Computed values

Task: estimate the HSE06 result for Ca3BO3As (R-3c).
Answer: calculated band-gap energy 2.7 eV

Task: estimate the HSE06 result for Ga2SrTe4 (I422).
Answer: calculated band-gap energy 1.0 eV
Experimentally, Ga2SrTe4 (I4/mcm) has a band gap of 0.93 eV (powder, 295 K, diffuse reflectance).